Calculated properties

- BaCaSi [P6$_3$mc, No. 186]: r2SCAN+rVV10 cell volume per atom 32.6 Å3/atom
- ThSe [I4$_1$md, No. 109]: r2SCAN+rVV10 cell volume per atom 27.0 Å3/atom; vs measured: ThSe (Fm-3m): volume = 25.35 Å³/atom (diffraction)